| crystal | space group | method | formation energy per atom [eV per atom] | observed |
|---|---|---|---|---|
| NaBa3N | P63/mmc | DFT-PBE | -0.3 | - |
| triclinic F12K4MnPd3 | P-1, #2 | DFT-HSE06 | -2.2 | - |
| Tl2SnS3 | C2/m | r²SCAN+rVV10 | -0.5 | - |
| tetragonal MnN4Th2 | I4/mmm, #139 | DFT-r2SCAN | -1.5 | - |
| tetragonal CoMnSc2 | I4/mmm, #139 | DFT-PBE | -0.1 | - |
| YSAG (yttrium scandium aluminum garnet) | - | DFT-r2SCAN | -3.7 | - |
| NaEu3O2F3 | R3m | DFT-PBE | -3.0 | - |
| tetragonal HgLi3 | P4122, #91 | DFT-r2SCAN | -0.2 | - |
| tetragonal Br2Cl3Cs3 | P4/mmm, #123 | DFT-r2SCAN | -1.7 | - |
| hexagonal Cu3Pt2Sr | P6/mmm, #191 | DFT-r2SCAN | -0.4 | - |
| D023 zirconium trialuminide | I4/mmm, #139 | DFT-r2SCAN | -0.5 | formation enthalpy -206.4 kJ/mol, or -0.5348 eV/atom (D023 tetragonal (tI16), 298 K, solution calorimetry in liquid Al) |
| monoclinic F3Li3O3W | Cm, #8 | r²SCAN+rVV10 | -2.8 | - |
| BaTiO3 | Amm2 | DFT-r2SCAN | -3.4 | BaTiO3 (P4mm): formation enthalpy -1660 kJ/mol, or -3.441 eV/atom (298 K, Barin's thermochemical tables) |
| Hf2B2O7 | C2/m | DFT-PBE | -2.9 | - |
| Sr2CoO2Br2 | I4/mmm | r²SCAN+rVV10 | -2.3 | - |
| hexagonal magnesium carbonate | P63/mmc, #194 | r²SCAN+rVV10 | -2.1 | MgCO3 (R-3c): formation enthalpy -1095.8 kJ/mol (298 K) |
| cubic GeLiRh2 | Fm-3m, #225 | DFT-r2SCAN | -0.7 | - |
| monoclinic tantalum pentoxide | C2, #5 | DFT-r2SCAN | -2.7 | Ta2O5 (phase not stated): formation enthalpy -489 kcal/mol (298 K) |
| cubic AuNV3 | Pm-3m, #221 | DFT-r2SCAN | -0.7 | - |
| Ba2ErNbO6 | Fm-3m | DFT-r2SCAN | -3.4 | - |
| tetragonal BiCuNdO4 | I4mm, #107 | vdW-DF3-opt2 | -2.0 | - |
| orthorhombic B2CsO6Ta | Amm2, #38 | DFT-r2SCAN | -2.8 | - |
| Bi2WO6 | Aea2 | r²SCAN+rVV10 | -1.9 | Bi2WO6 (Pca21): formation enthalpy -1441 kJ/mol, or -1.659 eV/atom (oxide-melt solution calorimetry) |
| rhombohedral NiO3Tc | R3c, #161 | r²SCAN+U | -1.5 | - |